Simulation summary

[r²SCAN] tetragonal HfWN in #129: volume = 13 Å³ per atom
[HSE06] In2TeSe in P63mc: magnetic moment = 0.0 μB per atom
[r2SCAN+rVV10] hexagonal lead telluride in #194: volume = 35 Å³ per atom; vs measured: PbTe (Fm-3m): volume 33.90 Å³/atom (diffraction)
[HSE06 with spin-orbit coupling] trigonal Bi2InAlS5 in #156: Rashba coefficient of the valence edge in HSE06 = 0.55 eV Å, overall share of the conduction edge's spins on one axis in HSE06 = 50 %, excess of the least direct gap over the band gap with spin-orbit coupling in HSE06 = 0.00 eV, overall share of the valence edge's spins on one axis in HSE06 = 50 %, valley splitting of the valence edge in HSE06 = 0.000 meV
[r2SCAN, with a core hole] tetragonal KRh2P2 in #139: mean Rh 3d5/2 binding energy with a core hole = 308.16 eV, range of the Rh 3d5/2 binding energies over the sites = 0.00 eV
[r²SCAN] hexagonal tungsten trioxide in #185: electronic permittivity = 4.74, lowest optical vibration at Γ = -35 cm⁻¹, highest vibration at Γ, with the longitudinal shift = 1055 cm⁻¹; vs measured: WO3 (P21/c): electronic permittivity 5 (300 K)
[r²SCAN] cubic LiPd2Sb in #225: phonon-limited resistivity at 300 K along the best direction = 18.07 μΩ cm, ratio of the highest to the lowest resistivity by direction = 1.00, phonon-limited resistivity at 77 K by Ziman's formula in r2SCAN = 3.98 μΩ cm, rise of the phonon-limited resistivity with temperature at 300 K in r2SCAN = 0.343 % per K, Drude lifetime of the electrons at 300 K in r2SCAN = 5.6 fs, plasma energy in r2SCAN = 6.95 eV
[r2SCAN+rVV10] K2LiVCl6 in Fm-3m: volume = 23 Å³ per atom
[r2SCAN+U] tetragonal KCoO2 in #129: density = 3.78 g/cm³, energy above competing phases = -32 meV/atom; vs measured: density 3.65 g/cm³ (tetragonal, powder, directly measured, not X-ray density)
[r²SCAN] monoclinic CaLa2SnO6 in #14: magnetic moment = 0.0 μB per atom
[r²SCAN] L10 CuAu in #123: formation energy = 0.0 eV per atom; vs measured: formation enthalpy -18 kJ/mol, or -0.0932 eV per atom (at 320 K, by liquid tin solution calorimetry)
[r2SCAN, for the best-conducting or the mean polarisation] trigonal barium digermanide in #164 (remark: above a zero of ε1 at 0.28 eV that is too damped to count): energy of the lowest plasmon for the best-conducting or the mean polarisation = 11.07 eV
[PBEsol, Reuss's bound at 300 K] cubic Ac4Pb3 in #220: Reuss bulk modulus at 300 K by PBEsol = 40.5 GPa
[r²SCAN] ScGe in Cmcm: calculated band gap = 0.0 eV
[PBEsol, Reuss's bound at 300 K] tetragonal strontium lanthanum aluminate in #107: Reuss bulk modulus at 300 K by PBEsol = 151 GPa
[r2SCAN+U] perovskite iron(II) titanate in #62: density = 4.96 g/cm³, energy above competing phases = 63 meV/atom; vs measured: FeTiO3 (ilmenite, R-3): density 4.786 g/cm³ (from unit cell)
[r²SCAN] hexagonal Ca2ZnSi3 in #187: magnetic moment = 0.0 μB per atom
[r²SCAN] BiAuI2Br2 in C2/m: calculated band gap = 1.4 eV
[r2SCAN+rVV10] orthorhombic Li4Sr3Ge4 in #71: density = 3.82 g/cm³, cohesive energy = 3.10 eV/atom, states at Fermi level = 0.748 per eV per atom
[r²SCAN] Li2AlF5 in Immm: density = 2.58 g/cm³, cohesive energy = 4.91 eV/atom
[PBEsol] Li5Sr in P6/mmm: logarithmic mean energy of the phonons that couple = 17.2 meV, product of λ and the phonons' mean square energy = 163 meV²
[r²SCAN] tetragonal BaNiN in #131: calculated band gap = 0.0 eV
[r2SCAN+rVV10, averaged at 300 K] tetragonal Mn3As2 in #137: mean hole mass = 0.66 mₑ
[r2SCAN+rVV10] monoclinic TlBiF4 in #12: density = 8.46 g/cm³, energy above competing phases = 10 meV/atom, cohesive energy = 3.83 eV/atom
[r2SCAN+rVV10] anti-CdI2-type dititanium oxide: share of sunlight that a flat surface absorbs = 46 %, plasmonic quality −ε1/ε2 at 633 nm = 0.00, reflectance at 633 nm = 53 %, contrast of the reflectance between polarisations at 633 nm = 5 points, transmittance of daylight through a film 10 nm thick = 27 %
[an optimally tuned hybrid (PBE-based, with a spin-orbit correction)] trigonal thallium tellurite in #143: calculated excess of the least direct gap over the band gap, by the optimally tuned hybrid = 0.82 eV
[r²SCAN] hexagonal lanthanum fluoride selenide in #194 (remark: without LO-TO splitting): highest zone-center phonon = 300 cm⁻¹
[r2SCAN+rVV10] rhombohedral Ti2CN in #166: density = 5.19 g/cm³, energy above competing phases = 2 meV/atom, cohesive energy = 7.14 eV/atom, states at Fermi level = 0.33 per eV per atom
[r2SCAN+rVV10] tetragonal RbBrCl in #139: magnetic moment = 0.0 μB per atom
[r²SCAN] hexagonal LuNi2B in #180: volume = 13 Å³ per atom
[r²SCAN] rhombohedral Sr2W2O3N3 in #166: calculated band gap = 0.0 eV
[at 0 K, r2SCAN+rVV10] orthorhombic Cd(NO3)Cl in #33: largest clamped Pockels coefficient r = 4.09 pm/V, largest clamped n³r = 18.9 pm/V, clamped n³r over the permittivity along the field in the best direction = 2.67 pm/V